Simulation summary

Calculations on pyrite TiO2 with GW (G0W0@PBEsol) yield a theoretical electronic band gap of 2.8 eV. Measurements on TiO2 (phase not stated) find a band gap of 3.0 eV (298 K).

With GGA-PBEsol, we obtain for AgFeO2 (P63/mmc) (spins parallel) a magnetization M of 0.3 μB/atom.

With GFN1-xTB (tight binding), we obtain for trigonal In4P2AsSb (P3m1, #156) a volume of 29 A^3/atom.

With r²SCAN, we obtain for Ba2TaO4 (I4/mmm) (+0.8% uniaxial strain along [001]) a volume of 16 A^3/atom.

Calculations on orthorhombic BeSiAs2 (Amm2, #38) with r²SCAN (remark: doubtful: the gap is so narrow that the bands may be inverted) yield an effective mass of electrons of 0.26 mₑ.

Calculations on P4Se2S3 (C2/c) with HSE06+D3(BJ) yield a theoretical minimum vertical band gap of 1.601 eV and a median energy of optical transitions of 5.191 eV.

With MACE-MPA-0 (machine-learned potential), we obtain for hexagonal Ni3Mo (P63/mmc, #194) a polycrystalline shear modulus in the Voigt-Reuss-Hill approximation of 87.54 GPa, a Hill-averaged Young's modulus of 229.9 GPa, an elastic stiffness constant C11 of 327.4 GPa, an elastic stiffness constant C12 of 144.3 GPa, an elastic stiffness constant C13 of 139.6 GPa and an elastic stiffness constant C33 of 345.4 GPa.

With HSE, we obtain for Bi2O2Se (I4/mmm) (-0.75% uniaxial strain along [100]) an effective mass of electrons of 0.19 mₑ. Measurements on unstrained Bi2O2Se (body-centred tetragonal, I4/mmm) find an electron mass of 0.14 m_e (single crystal, in the basal plane, 10 K, ARPES).

Calculations on tetragonal Sn2Cu2Dy (I4/mmm, #139) with GGA-PBEsol yield a theoretical electronic band gap of 0.0 eV.

With HSE06+D3(BJ), we obtain for cubic VS2 (Pa-3, #205) (remark: doubtful: it includes the strain energy of another functional's geometry) a ΔE vs. 1T structure of -265.1 meV per atom.

With r²SCAN, we obtain for tetragonal InCoHf2 (P4/mmm, #123) a theoretical electronic band gap of 0.0 eV.

With HSE, we obtain for tetragonal SnK2BrI3 (I4mm, #107) a density of 3.252 g/cm^3, a mean distance to the closest neighbouring atom of 3.097 Å, an a-axis lattice constant of 6.200 Å, a c lattice constant of 17.47 Å and an average K-site bond length (first coordination sphere) of 3.956 Å.

With r²SCAN, we obtain for Gd2AgPtAl8Ge4 (C2/m) a formation enthalpy of -0.5 eV/atom.

Calculations on trigonal Ni5Co4Ru (P3m1, #156) with PET-OMat-S (machine-learned potential) (remark: without LO-TO splitting) yield a highest optical phonon frequency at Γ of 288 1/cm.

With r²SCAN, we obtain for chalcopyrite GaCuSe2 a threshold energy for strong absorption (10 per micrometer) of 1.849 eV, a reflectivity at 589 nm of 34.83 %, an index of refraction n for 589 nm light of 3.536, an imaginary refractive index (589 nm) of 1.062, an index of refraction n for 193 nm light of 2.044 and an imaginary refractive index (193 nm) of 1.933. Measurements on it find a refractive index of 2.72 (chalcopyrite).

Calculations on orthorhombic Pt4P2O9 (Pnma, #62) with GGA-PBEsol yield a volume of 12 A^3/atom.